{"compound": "Al4Y3LaO12", "space_group": "Im-3m, no. 229", "method": "PBEsol", "ρ_calc [g/cm3]": 5.765, "average distance from each atom to its closest neighbor [Å]": 2.003, "a-axis lattice constant [Å]": 7.407, "mean nearest-neighbour (NN) distance of lanthanum for a coordination number of 12 [Å]": 2.645, "mean nearest-neighbour (NN) distance of yttrium for a coordination number of 12 [Å]": 2.610}
{"compound": "TiSi", "space_group": "Cmmm, no. 65", "system": "(100) slab, 9.0 Å thick", "method": "LDA", "work function Φ [eV]": 4.13}
{"compound": "ScGaO3", "space_group": "R-3", "system": "Sn substituting for Sc, 1 in 8", "method": "MACE-MPA-0 (machine-learned potential)", "substitution energy [eV]": 4.96}
{"compound": "Sn3MgO4", "space_group": "I4mm, no. 107", "system": "sheet, 1L", "method": "r2SCAN+D3(BJ)", "average distance from each atom to its closest neighbor [Å]": 2.066, "thickness t measured between outermost atomic centres [Å]": 2.286, "a-axis lattice constant [Å]": 5.387}
{"compound": "W4Se7Te", "space_group": "P3m1, no. 156", "system": "V_W⁰ defect (site 3 of 4), relative to the pure elements, supercell of 36 atoms", "method": "PBE+D3(BJ)", "defect formation enthalpy ΔHf [eV]": 4.87}
{"compound": "GaSc3O6", "space_group": "R-3", "system": "neutral Ga vacancy, 40-atom cell", "method": "r2SCAN+D3(BJ)-ATM", "calculated largest energy gap near the Fermi level [eV]": 4.204, "calculated HOMO-LUMO gap [eV]": 0.000}
{"compound": "PbSbAsO6", "space_group": "P312, no. 149", "method": "PBE", "ρ_calc [g/cm3]": 6.473, "average distance from each atom to its closest neighbor [Å]": 1.977, "a-axis lattice constant [Å]": 5.186, "lattice parameter c [Å]": 5.505, "mean nearest-neighbour (NN) distance of antimony for a coordination number of 6 [Å]": 2.017, "mean nearest-neighbour (NN) distance of arsenic for a coordination number of 6 [Å]": 1.884}
{"compound": "SnGeSe3S", "space_group": "Pm, no. 6", "method": "r2SCAN+D3(BJ)", "remark": "doubtful: the gap is so narrow that the bands may be inverted", "hole effective mass mh* harmonically averaged over directions [mₑ]": 0.523}
{"compound": "HfZrN2", "space_group": "P-6m2", "system": "(11-20) surface, 4.7 Å film", "method": "PBEsol", "specific surface energy [J m-2]": 2.81}
{"compound": "Ni3CoSi4", "space_group": "Pm, no. 6", "system": "Al_Si defect (site 3 of 4), substituted fraction x = 1/16", "method": "PBEsol", "density of states within about 0.4 eV of the Fermi energy [states/eV per atom]": 0.294}
{"compound": "BiSbTe3", "space_group": "R3m, no. 160", "system": "sheet, thickness of 3 layers", "method": "LDA", "valence band maximum below the vacuum level [eV]": 5.02}
{"compound": "Ca3SiGe5", "space_group": "R3, no. 146", "method": "PBE", "density of states within about 0.4 eV of the Fermi energy [states/eV per atom]": 0.141, "E_mix (ref. CaGe2 and CaSi2, both P-3m1) [meV atom⁻¹]": 6.663}
{"compound": "wurtzite GaN", "system": "V_N⁰ defect, supercell of 36 atoms", "method": "PBE+D3(BJ)", "remark": "doubtful", "total magnetic moment per cell [Bohr magnetons]": 0.412, "highest spin magnetic moment among all atomic sites [Bohr magnetons]": 0.052}
{"compound": "Al2InN3", "space_group": "Cmc21, no. 36", "system": "(110) slab, 4.9 Å thick", "method": "PBE", "specific surface energy [J m-2]": 1.84}
{"compound": "TiNbH4", "space_group": "R-3m", "system": "neutral H vacancy (4-fold site), 24-atom cell, from the pure elements", "method": "r2SCAN", "remark": "doubtful: it includes the strain energy of another functional's geometry", "defect formation enthalpy ΔHf [eV]": 0.50}
{"compound": "SnSi2CGe2", "space_group": "Cm", "method": "PET-MAD-S 1.6 (machine-learned potential)", "remark": "without LO-TO splitting", "maximum zone-center phonon frequency (no LO-TO splitting) [cm^-1]": 714}
{"compound": "MoWSTe3", "space_group": "P3m1, no. 156", "system": "Mo_W⁰ defect, relative to the pure elements, supercell of 24 atoms", "method": "SCAN", "remark": "doubtful: it includes the strain energy of another functional's geometry", "defect formation enthalpy ΔHf [eV]": -0.65}
{"compound": "MoSeTe", "space_group": "R3m, no. 160", "system": "sheet, 1L", "method": "HSE06@PBE", "calculated VBM–CBM gap [eV]": 1.83}
{"compound": "YHfCoNi", "space_group": "Pmc21", "method": "PBE", "a-axis lattice constant [Å]": 4.222, "b [Å]": 5.143, "lattice parameter c [Å]": 6.582, "ρ_calc [g/cm3]": 8.946, "average distance from each atom to its closest neighbor [Å]": 2.615, "shortest interatomic distance [Å]": 2.561}
{"compound": "rutile VO2", "space_group": "P42/mnm, no. 136", "system": "(100) slab, 11.3 Å thick", "method": "r2SCAN", "work function Φ [eV]": 5.97, "observed": "VO2 (P21/c): work function = 4.81 eV"}
{"compound": "Mg2GeSiN4", "space_group": "Pc, no. 7", "method": "PBEsol", "a-axis lattice constant [Å]": 5.085, "b [Å]": 5.387, "lattice parameter c [Å]": 8.275, "ρ_calc [g/cm3]": 3.806, "average distance from each atom to its closest neighbor [Å]": 1.843, "angle between the a and c axes of the conventional cell [°]": 127.8}
{"compound": "GeTe", "space_group": "P63/mmc", "system": "(10-10) surface, 7.4 Å film", "method": "SevenNet-0 (machine-learned potential)", "specific surface energy [J m-2]": 0.19}
{"compound": "Si2CGe", "space_group": "P3m1, no. 156", "system": "Si_C⁰ defect, relative to the pure elements, supercell of 36 atoms", "method": "rev-vdW-DF2", "remark": "doubtful: it includes the strain energy of another functional's geometry", "defect formation enthalpy ΔHf [eV]": -0.70}
{"compound": "Ti", "space_group": "Fm-3m", "system": "neutral B interstitial, 27-atom cell, from the pure elements", "method": "BLYP", "remark": "doubtful: it includes the strain energy of another functional's geometry", "defect formation enthalpy ΔHf [eV]": -0.59}
{"compound": "PbF4", "space_group": "I4/mmm, no. 139", "system": "sheet, thickness of 3 layers", "method": "PBE+D3", "remark": "doubtful", "hole effective mass mh* harmonically averaged over directions [mₑ]": 6.165}
{"compound": "Na2SeO4", "space_group": "Fddd, no. 70", "method": "mBJ", "calculated VBM–CBM gap [eV]": 6.84}
{"compound": "GaInTe2", "space_group": "R-3m, no. 166", "method": "PBEsol", "density of states within about 0.4 eV of the Fermi energy [states/eV per atom]": 0.418}
{"compound": "Ge3Si3N8", "space_group": "P31c", "system": "Al substituting for Ge, 1 in 6", "method": "SevenNet-l3i5 (machine-learned potential)", "substitution energy [eV]": -1.29}
{"compound": "Mo3Al3Si2Ge", "space_group": "C2", "method": "PBE", "density of states within about 0.4 eV of the Fermi energy [states/eV per atom]": 0.462, "E_mix (ref. MoAlGe and MoAlSi, both P3212) [meV atom⁻¹]": 3.807}
{"compound": "Pd", "space_group": "Fm-3m", "system": "(001) surface, 9.8 Å film", "method": "r2SCAN", "density of states within about 0.2 eV of the Fermi energy [states/eV per atom]": 1.942}
{"compound": "SnCu3", "space_group": "P63/mmc, no. 194", "method": "LDA (VWN)", "calculated VBM–CBM gap [eV]": 0.00, "observed": "SnCu3 (Cmcm): band gap = 0 eV (metallic, no gap)"}
{"compound": "2H-SiC", "system": "V_C⁰ defect, supercell of 36 atoms", "method": "r2SCAN", "highest spin magnetic moment among all atomic sites [Bohr magnetons]": 0.207}